With r2SCAN+rVV10, we obtain for K₃Mo₁₀O₃₀ (C2/m) a longitudinal speed of sound of 5.08 km/s, a transverse speed of sound of 3.03 km/s and a Debye temperature of 385 K. Experimentally, K0.30MoO3 (alloy, C2/m) has a Debye temperature of 320 K (calorimetric, low-temperature specific heat).

With r2SCAN+D4, we obtain for platinum diarsenide (Pa3̄) a longitudinal speed of sound of 5.24 km/s, a transverse speed of sound of 3.08 km/s and a Debye temperature of 386 K. Measurements on it find a Debye temperature of 325 K (approximate).

Calculations on B20 iron monogermanide with revPBE+D3 yield a longitudinal speed of sound of 6.04 km/s, a transverse speed of sound of 3.37 km/s and a Debye temperature of 486 K. Measurements on it find a Debye temperature of 390 K (cubic B20, single crystal, calorimetric, low-temperature specific heat).

Calculations on In (I4/mmm) with vdW-DF3-opt2 yield a longitudinal speed of sound of 2.60 km/s, a transverse speed of sound of 1.01 km/s and a Debye temperature of 109 K. In experiments on In (I4/mmm), the longitudinal speed of sound is 2460 m/s (A6 (tetragonal)), the transverse speed of sound is 710 m/s (A6 (tetragonal)) and the Debye temperature is 108 K (tetragonal, 0 K, calorimetric).

With RPBE, we obtain for trirutile nickel tantalate a longitudinal speed of sound of 5.78 km/s, a transverse speed of sound of 3.14 km/s and a Debye temperature of 448 K.

With DFT (r2SCAN), we obtain for dimanganese silicate olivine a longitudinal speed of sound of 6.89 km/s, a transverse speed of sound of 3.49 km/s and a Debye temperature of 512 K. As measured, Mn2SiO4 (Pnma) has a longitudinal speed of sound of 6.988 km/s (olivine, single crystal, 298 K, Hill average of single-crystal constants, resonance), a transverse speed of sound of 3.634 km/s (300 K, isotropic average, from elastic constants) and a Debye temperature of 535.2 K (olivine, single crystal, 298 K, from elastic constants, Hill average of single-crystal constants, resonance).

With revPBE+D3, we obtain for monoclinic copper germanium sulphide a longitudinal speed of sound of 5.30 km/s, a transverse speed of sound of 2.67 km/s and a Debye temperature of 338 K. When it is measured, the longitudinal speed of sound is 5.66 km/s (298 K, ultrasonic) and the Debye temperature is 254 K (300 K).

Calculations on orpiment (arsenious sulfide) with DFT (PBE) (remark: it relaxed far from the starting structure) yield a longitudinal speed of sound of 1.98 km/s, a transverse speed of sound of 1.15 km/s and a Debye temperature of 84.7 K. Experimentally, As2S3 (amorphous) has a longitudinal speed of sound of 2.6 km/s (298 K), a transverse speed of sound of 1.49 km/s (290 K) and a Debye temperature of 165 K (low-temperature limit).

With r2SCAN+D4, we obtain for Nb₃Ir (Pm3̄n) a longitudinal speed of sound of 5.79 km/s, a transverse speed of sound of 3.12 km/s and a Debye temperature of 400 K. In experiments on it, the Debye temperature is 409 K (polycrystal, calorimetric, low-temperature specific heat).

With MS2, we obtain for fluorite-type lutetium dihydride (Fm3̄m) a longitudinal speed of sound of 4.47 km/s, a transverse speed of sound of 2.60 km/s and a Debye temperature of 391 K. Experiment gives it a Debye temperature of 361 K.

With PBE+D3, we obtain for A15 triniobium germanide a longitudinal speed of sound of 5.65 km/s, a transverse speed of sound of 2.81 km/s and a Debye temperature of 369 K. When it is measured, the longitudinal speed of sound is 5.78 km/s (300 K), the transverse speed of sound is 2.9 km/s (300 K) and the Debye temperature is 302 K (calorimetric, low-temperature specific heat).

Calculations on LiIn (Fd-3m) with vdW-DF-cx yield a longitudinal speed of sound of 3.25 km/s, a transverse speed of sound of 1.60 km/s and a Debye temperature of 180 K.

With r2SCAN+rVV10, we obtain for cyclohexasulfur (elemental sulfur) a longitudinal speed of sound of 3.38 km/s, a transverse speed of sound of 2.02 km/s and a Debye temperature of 226 K. Experiment gives S (α, orthorhombic, Fddd) a Debye temperature of 527 K (298 K).

Calculations on SrAuSi₃ (I4mm) with rev-vdW-DF2 yield a longitudinal speed of sound of 4.72 km/s, a transverse speed of sound of 2.55 km/s and a Debye temperature of 314 K. Experimentally, SrAuSi3 (I4mm) has a Debye temperature of 410 K (polycrystal, calorimetric, low-temperature specific heat).

With revPBE+D3, we obtain for monoclinic GaTe (C2/m) a longitudinal speed of sound of 3.11 km/s, a transverse speed of sound of 1.82 km/s and a Debye temperature of 187 K. As measured, it has a Debye temperature of 158 K (monoclinic).

With MS2, we obtain for LiH (Fm-3m) a longitudinal speed of sound of 10.9 km/s, a transverse speed of sound of 7.48 km/s and a Debye temperature of 1221 K. In experiments on it, the longitudinal speed of sound is 10.15 km/s (polycrystal, 298 K, 7Li isotope, Voigt average of single-crystal constants, ultrasound), the transverse speed of sound is 7.18 km/s (polycrystal, 298 K, 6Li isotope, ultrasound) and the Debye temperature is 1135 K (from elastic constants, from ultrasonic elastic constants).